Calculated properties

Crystal; Symmetry; System; Method; Remark; Result; measured
TaNb3N4; Imm2, no. 44; -; r²SCAN; -; "lattice constant a 2.950 Å; lattice constant b 11.52 Å; lattice constant c 5.109 Å; density 9.864 g/cm³; mean distance to the nearest neighbour 2.222 Å"; -
Ge3Si3P4As2; -; sheet, +1% biaxial strain in its plane; r2SCAN+D3(BJ); doubtful; ionization energy 5.81 eV; -
WTeMoO9; P3m1; +1.5% shear strain between [0001] and [1-100]; CHGNet 0.3.0 (machine-learned potential); -; "energy relative to the unstrained cell 1.706 meV/atom; shear stress 2.598 GPa"; -
SnSi2Ge3; Cm, no. 8; ordering with Cm symmetry, 50% of pairs unlike; r²SCAN; doubtful: it includes the strain energy of another functional's geometry; formation energy 0.06 eV/atom; -
TiSi2O6; C222, no. 21; +0.75% (001) biaxial strain; GGA-PBEsol; doubtful; hole mass (harmonic mean over directions) 2.184 m_e; -
AuCuSn8; C222, no. 21; -; r²SCAN; -; longest distance from Sn to its first shell of neighbours 3.139 Å; -
L12 VRh3; -; -; DFT-LDA; -; "density of states within about 0.2 eV of the Fermi level 0.595 states/eV per atom; mean Fermi velocity 4.858 10⁵ m/s"; -
Co2Ni3Si10; I4/mmm, no. 139; -0.75% (001) biaxial strain; SevenNet-0 (machine-learned potential); -; volume 13.1 Å³/atom; -
wurtzite AlSb; -; -; WC; -; calculated band gap 1.04 eV; AlSb (phase not stated): band gap 1.6 eV (indirect, approximate absorption edge, optical absorption)
InB4AlN6; P3m1; -; PET-OMat-S (machine-learned potential); -; lowest optical phonon at the zone centre (negative if imaginary) 122.4 cm⁻¹; -
CsCl-type CsI; -; -; GGA-PBEsol; -; volume 46.0 Å³/atom; volume 47.62 Å³/atom (diffraction)
FeIr2Ni; P4/mmm, no. 123; -; LAK; -; net magnetic moment 1.37 μB/atom; -
Bi2Sn2O7; Fd-3m, no. 227; at the lattice parameters of Bi2Ru2O7; LAK; -; mean electron effective mass 0.40 m_e; -
cubic perovskite NaTaO3; -; under an applied pressure of 8 GPa; r2SCAN+rVV10; -; calculated band gap 2.92 eV; NaTaO3 (perovskite): band gap 4.0 eV (undoped photocatalyst)
LiZnAlF6; P312, no. 149; -; GGA-PBEsol; -; mean electron effective mass 0.57 m_e; -
Ca2NF; P-3m1, no. 164; -; LAK; -; calculated smallest direct gap 1.621 eV; -